Compound, Symmetry, System, lab value, Functional, Remark, Calculated band gap [eV]
chromium ruthenium molybdenum nitride CrRu2MoN4, "P-3m1, no. 164", -, -, BLYP, -, 0.00
calcium copper oxide CaCuO2, "P21/m, no. 11", -, CaCuO2 (P4/mmm): band gap = 1.5 eV, PBEsol+U, -, 0.00
TiNi2Al, Fm-3m, +0.8% biaxial strain in the (001) plane, "unstrained TiNi2Al (Heusler, Fm-3m): band gap = 0 eV (a metal, no gap)", LDA, -, 0.00
TiV3S5Te3, "P3m1, no. 156", -, -, LDA, -, 0.00
MnAl2TiO6, R3, "+1% biaxial strain in the (0001) plane, other dimensions held", -, r2SCAN, not the ground state, 1.61
C3H9ISn, "P21/m, no. 11", at 1.5 GPa, -, r2SCAN, -, 4.00
platinum nickel germanide Pt3NiGe4, "Pm, no. 6", -, -, HSE06, -, 0.00
ordered Sn0.5Si0.5C2P4, "P-43m, no. 215", -, -, r2SCAN+D3(BJ), -, 0.00
SnCd5Se5Te, "P2/m, no. 10", at 3 GPa, -, HSE06, -, 0.00
ordered Ba0.5Ca0.5O, "P4/mmm, no. 123", -, -, LDA, -, 1.68
ordered GeS0.75Te0.25, "Amm2, no. 38", -, -, HSE06, -, 0.48
AuCu5 intermetallic, "P-62m, no. 189", -, -, TM, -, 0.00
ordered Mg0.5Zn0.5MoO4, "P2, no. 3", +1.5% shear strain between [010] and [001], -, HSE06@PBE, -, 4.22
magnesium metasilicate post-perovskite, -, -, "MgSiO3 (enstatite, Pbca): band gap = 8.8 eV (300 K, normal-incidence specular reflectance)", AK13, -, 6.58
niobium selenide Nb2Se5, "Pmmn, no. 59", -, -, rVV10, -, 0.27
GaAl4BP6, "Cm, no. 8", +2% uniaxial strain along [010], -, LDA, -, 0.99
monoclinic WO3, P21/c, +3% shear strain between [010] and [001], unstrained WO3 (P21/c): band gap = 2.8 eV (approximate), GW (G₀W₀@r2SCAN), -, 2.67
TiIrCoCu intermetallic, "F-43m, no. 216", -, -, HSE06, -, 0.00
V4Rh4As3P, Pm, -, -, PBEsol, -, 0.00
zinc-blende magnesium telluride, -, -, band gap = 3.6 eV, MS-B86bl, -, 3.17
lanthanum silver selenide LaAgSe, "P4/nmm, no. 129", -, -, r2SCAN, -, 0.00
tantalum tin oxide Ta2SnO6, "C2/c, no. 15", -, -, PBEsol, -, 2.03
RbCaSbI6, P312, -, -, r2SCAN, -, 2.82
barium tantalum oxide Ba2TaO4, "I4/mmm, no. 139", -1.6% uniaxial strain along [001], -, HSE12s, -, 0.00